| crystal | space group | system | method | remark | result | expt. |
|---|---|---|---|---|---|---|
| CrSi6Ti2 | C222 | - | GGA-PBEsol | - | volume 13.1 A^3/atom | - |
| NbTaAl6 | C2/m | -1% biaxial strain in the (001) plane | r2SCAN+rVV10 | - | computed band gap 0.00 eV | - |
| S4TaW | Cm | uniaxial ε_[100] = +3.6%, ε⊥ = 0 | PBE+D3(BJ) | - | mean nearest-neighbor separation 2.431 Å; min. W–1NN distance 2.410 Å; maximum first-shell W–neighbour separation r_max 2.430 Å | - |
| AgAuBiCu | P3m1 | constrained to the AgAuCuSn lattice | GGA-PBE | doubtful | mean Fermi speed 9.924 10⁵ m/s | - |
| B3CoNi2 | C2/m | at 6 GPa | r²SCAN | - | cell parameter a 7.205 Å; b lattice parameter 2.878 Å; lattice parameter c 8.854 Å; ρ 7.552 g/cc; mean nearest-neighbor separation 1.916 Å; min. B–1NN distance 1.768 Å | - |
| Ca2O6PtV | C2/m | - | PET-OMat-S (machine-learned potential) | - | bulk modulus K 152 GPa | - |
| CaO8Ta2Zr | C2 | under biaxial strain of -1.5% in the (100) plane, other dimensions fixed | GGA-PBEsol | - | direction-averaged hole mass mh (harmonic mean) 2.027 m_0; elastic strain energy 7.568 meV/atom; average in-plane stress (σxx + σyy)/2 (tensile > 0) -6.700 GPa | - |
| ClGa2P | Pmn21 | - | r²SCAN | doubtful: so small a gap may close between the k-points | computed band gap 0.02 eV | - |
| MnZnS2 | Cm | -0.5% biaxial strain in the (001) plane | RPBE | - | maximum local spin moment 4.030 μ_B | - |
| rhombohedral Al4C3 | R-3m | +3% biaxial strain in the (0001) plane | GGA-PBE | - | lowest zone-center optical phonon frequency (negative if imaginary) 170.4 1/cm | - |
| Sb4Se3SI4 | Pm | -1% uniaxial strain along [100] | PBE+D3(BJ) | - | volume 30.1 A^3/atom | - |
| Ni3Zn | Pm-3m | - | LDA | - | bulk modulus K 224 GPa | - |
| Hf4WC5 | R-3m | - | GGA-PBEsol | - | formation energy -0.83 eV/atom | - |
| rutile cobalt(II) fluoride | - | (001)-plane biaxial strain: -1.6% | r2SCAN+rVV10 | - | volume 11.2 A^3/atom | unstrained CoF2 (P42/mnm): volume = 11.69 Å³/atom (diffraction) |
| Sb4SrZn4Zr | P2/m | (001)-plane biaxial strain: -1.5% | GGA-PBEsol | - | maximum first-shell Sb–neighbour separation r_max 3.173 Å | - |
| Mo3Nb | P4/mmm | - | SevenNet-0 (machine-learned potential) | - | volume 16.4 A^3/atom | - |
| BiK2NbO6 | P4/mmm | - | LAK | doubtful | density of electronic states g(E) within roughly 0.2 eV on either side of the Fermi level 0.097 states/eV per atom | - |
| Ba2LaO6Ta | C2/m | (001)-plane biaxial strain: +1% | GGA-PBEsol | - | computed minimum direct band gap 3.698 eV | - |
| Al2AsGaSb2 | Imm2 | - | PET-OMat-S (machine-learned potential) | - | bulk modulus K 51 GPa | - |
| Ba2Hf2Se3Te3 | P-6m2 | at 1 GPa | GGA-PBE | - | volumetric change -2.989 % | - |
| O3ScTi | R-3c | - | MACE-MPA-0 (machine-learned potential) | - | elastic stiffness constant C11 -62.85 GPa; elastic stiffness constant C12 600.0 GPa; elastic stiffness constant C13 118.8 GPa; elastic stiffness constant C33 112.5 GPa; elastic stiffness constant C44 49.70 GPa | - |
| C2SiTi | R3m | (0001)-plane biaxial strain: +1% | r²SCAN | - | direction-averaged hole mass mh (harmonic mean) 1.354 m_0; elastic strain energy 2.993 meV/atom; average in-plane stress (σxx + σyy)/2 (tensile > 0) 4.014 GPa | - |
| CdGa4O8Zn | F-43m | - | GGA-PBE | - | volume 11.5 A^3/atom | - |
| Hf5Nb3 | Pm | at 20 GPa | PET-MAD-S 1.6 (machine-learned potential) | - | volume 17.8 A^3/atom | - |
| fluorite-type strontium chloride | - | (001)-plane biaxial strain: -1% | r2SCAN+D3(BJ)-ATM | without LO-TO splitting | highest optical phonon frequency at Γ 195 1/cm | - |
| HgISbZn | P3m1 | - | PBE+D3(BJ) | - | computed band gap 0.00 eV | - |
| ordered Cd0.25Mg0.75S | P3m1 | - | PBE0@PBE | - | computed band gap 4.00 eV | - |
| AlInGa2O6 | P-3m1 | - | GGA-PBEsol | - | formation energy -2.08 eV/atom | - |
| Cs2AuAlCl6 | Pmn21 | at 4 GPa | GGA-PBE | - | volume 25.7 A^3/atom | - |
| tetragonal PbTiO3 | P4mm | - | GW (G0W0 from PBEsol) | - | computed band gap 3.52 eV | - |
| β-GaS | P63/mmc | - | HSE06@PBE | - | computed band gap 2.24 eV | band gap = 2.5 eV |
| GeSi5 | Imm2 | - | HSE06@PBE | - | computed minimum direct band gap 1.649 eV | - |